First-principles data

ScPt5 [P6/mmm]
functional: DFT-PBEsol
average volume per atom: 17.2 A^3/atom

La4Bi3Te [P2/c], +1% biaxial strain in the (100) plane
functional: MACE-MPA-0 (machine-learned potential)
average volume per atom: 36.8 A^3/atom

NaLaZr2O6 [R3], -2.25% uniaxial strain along [1-100]
functional: DFT-PBEsol
average volume per atom: 13.3 A^3/atom

C$_7$H$_{10}$O$_5$ [P2$_1$, No. 4], at 3 GPa
functional: rVV10
average volume per atom: 7.6 A^3/atom
experimental value: C7H10O5 (P21) at ambient pressure: volume 9.03 Å³/atom (100 K, diffraction)

Ga$_4$B$_3$N$_7$ [R3m, No. 160]
functional: PET-OMAD-S (machine-learned potential)
average volume per atom: 9.0 A^3/atom

GeSi5 [P-3m1]
functional: GFN1-xTB (tight binding)
average volume per atom: 22.3 A^3/atom

FeAu [R$\bar{3}$m, No. 166]
functional: DFT-PBEsol
average volume per atom: 14.5 A^3/atom

Y$_3$NbO$_7$ [Pnma, No. 62]
functional: MACE-MPA-0+D3(BJ) (machine-learned potential)
average volume per atom: 13.4 A^3/atom

BAlN2 [Pca21], +1.5% biaxial strain in the (001) plane
functional: TPSS
average volume per atom: 8.1 A^3/atom

TiCrIrZn [F$\bar{4}$3m, No. 216], -1% uniaxial strain along [001]
functional: r2SCAN-L
average volume per atom: 14.2 A^3/atom

Y4Rh2Co2BC [I4/mmm]
functional: SevenNet-l3i5 (machine-learned potential)
average volume per atom: 18.1 A^3/atom

CaIn$_2$Sb [P4/mmm, No. 123]
functional: mBEEF
remark: doubtful: it relaxed to a cell whose proportions differ from the given one's by over 8%
average volume per atom: 26.7 A^3/atom

Nb$_3$Ru$_5$Ir$_4$ [Pmmm, No. 47]
functional: MS1
average volume per atom: 14.4 A^3/atom

Na$_4$SrCS [P$\bar{6}$m2, No. 187]
functional: DFT (r2SCAN)
average volume per atom: 23.4 A^3/atom

In$_4$P$_2$BiSb [Pmm2, No. 25]
functional: DFT (r2SCAN)
average volume per atom: 30.9 A^3/atom

CoSn2 [I4/mcm], +1% uniaxial strain along [100]
functional: SevenNet-0 (machine-learned potential)
average volume per atom: 18.6 A^3/atom
experimental value: unstrained CoSn2 (I4/mcm): volume 18.42 Å³/atom (diffraction)